Simulation summary

MgTa2O6 [P42/mnm], -3% uniaxial strain along [110] / HSE06 / lattice constant a: 4.648 Å / lattice constant c: 9.283 Å / density: 7.987 g/cm³ / mean distance to the nearest neighbour: 1.976 Å / shortest distance from Ta to its first shell of neighbours: 1.949 Å / longest distance from Ta to its first shell of neighbours: 1.990 Å; vs experimental value: unstrained MgTa2O6 (P42/mnm): a = 4.719, c = 9.213 Å (polycrystal, X-ray diffraction)